Simulation summary

When a sheet of ZrSnN2Cl2 (+2% biaxial strain in its plane) is calculated with PBEsol, the computed electronic band gap is 1.3 eV.
We ran r2SCAN on hexagonal ordered Co2Ge0.5Si0.5 in P-6m2, No. 187 and found that its computed electronic band gap is 0.0 eV.
We ran TPSS on tetragonal TaAlO4 in P-4m2, No. 115 (under an applied pressure of 4.5 GPa) and found that its computed electronic band gap is 3.2 eV.
When diamond (C) (-1% strain applied along the [001] axis) is calculated with vdW-DF-cx, the computed electronic band gap is 3.9 eV. In the lab, unstrained C (diamond, Fd-3m) shows a band gap of 5.45 eV.
We ran LDA on PtNi3Si4 in R3 (at 6 GPa) and found that its computed electronic band gap is 0.0 eV.
We ran LDA on cubic HgY in Pm-3m, No. 221 (biaxial ε∥ = +2%, (001) plane) and found that its computed electronic band gap is 0.0 eV.
When cubic BaF2 is calculated with GW (G₀W₀@PBE), the computed electronic band gap is 9.5 eV. As measured, BaF2 (Fm-3m) has a band gap of 10.5 eV.
We ran GW (G₀W₀@PBE) on InGaP2 in P3m1 (+1% uniaxial strain along [0001]) and found that its computed electronic band gap is 1.3 eV. Measurements on unstrained InGaP2 (phase not stated) find a band gap of 1.8 eV.
When orthorhombic ordered Mg0.75Cd0.25F2 in Cmmm, No. 65 (+4.5% [100] uniaxial strain, lateral dimensions fixed) is calculated with PBE0@PBE, the computed electronic band gap is 7.7 eV.
We ran GW (G₀W₀@PBE) on orthorhombic ordered In0.5Al0.5P0.5As0.5 in Pmm2, No. 25 and found that its computed electronic band gap is 1.7 eV.
When a 2D sheet of MnS is calculated with PBEsol, the computed electronic band gap is 0.0 eV.
We ran GW (G₀W₀@LDA) on tetragonal CaHCl in P4/nmm, No. 129 (with the lattice vectors of SrHCl) and found that its computed electronic band gap is 5.8 eV.
When CaBPF10 in P-62m is calculated with PBE0@PBE, the computed electronic band gap is 10.6 eV.
We ran LDA on trigonal Tl2As2SnS6 in P-3, No. 147 and found that its computed electronic band gap is 0.8 eV. Experiment gives it a band gap of 1.68 eV (powder, diffuse reflectance).
When orthorhombic ordered LiCl0.8Br0.2 in Immm, No. 71 (under an applied pressure of 7.5 GPa) is calculated with PBEsol, the computed electronic band gap is 5.8 eV.
We ran PBE0 on orthorhombic GeSi2O6 in C222, No. 21 (under an applied pressure of 9 GPa) and found that its computed electronic band gap is 7.3 eV.
We ran HSE06 on a 2D sheet of ordered CuSe0.5Te0.5 and found that its computed electronic band gap is 0.0 eV.
When WMoO6 in P21 (+1.5% uniaxial strain along [010]) is calculated with PBE0@PBE, the computed electronic band gap is 3.6 eV.
When monoclinic ordered Ge0.125Si0.875 in Cm, No. 8 is calculated with HSE06, the computed electronic band gap is 1.2 eV.
We ran HSE06@PBE on tetragonal ZrBaO3 in I4/mcm, No. 140 (-1% strain applied along the [001] axis) and found that its computed electronic band gap is 5.1 eV. In the lab, unstrained ZrBaO3 (cubic perovskite, Pm-3m) shows a band gap of 5.3 eV.
We ran PBE+D3(BJ) on Ga2AlAs3 in Imm2 (-0.75% biaxial strain in the (001) plane) and found that its computed electronic band gap is 1.0 eV.
When tetragonal ordered SnS0.4Te0.6 in I4/mmm, No. 139 is calculated with HSEsol, the computed electronic band gap is 0.0 eV.
We ran PBEsol on α-MgH2 in P42/mnm and found that its computed electronic band gap is 3.5 eV.
We ran PBE0@PBE on α-quartz SiO2 and found that its computed electronic band gap is 8.6 eV. In the lab, it shows a band gap of 8.9 eV (hexagonal, direct).
We ran PBEsol on MnFe2Ni9 in P-3m1 (+1.5% uniaxial strain along [1-100], other dimensions held) and found that its computed electronic band gap is 0.0 eV.
We ran TPSS on hexagonal MoTi3S8 in P-6m2, No. 187 and found that its computed electronic band gap is 0.0 eV.
When NbWSe4 in Cm is calculated with SCAN, the computed electronic band gap is 0.0 eV.
We ran GW (G₀W₀@PBEsol) on Ga3AlN4 in P3m1 and found that its computed electronic band gap is 3.6 eV. Experiment gives Al0.25Ga0.75N (alloy, amorphous) an optical gap of 4.1 eV (film, from transmission cutoff near 300 nm, UV-visible transmission).
We ran HSE06 on tetragonal perovskite HfSrO3 and found that its computed electronic band gap is 5.7 eV. Measurements on HfSrO3 (cubic perovskite, Pm-3m) find a band gap of 6.1 eV.
We ran HSE06+D3(BJ) on zinc-blende SnC and found that its computed electronic band gap is 1.4 eV.
When rhombohedral LiAsO3 in R3m, No. 160 is calculated with PBE0@PBE, the computed electronic band gap is 3.1 eV.
We ran HSE06 on trigonal Sn3TiS7Se in P3m1, No. 156 (-3% strain applied along the [11-20] axis) and found that its computed electronic band gap is 0.6 eV.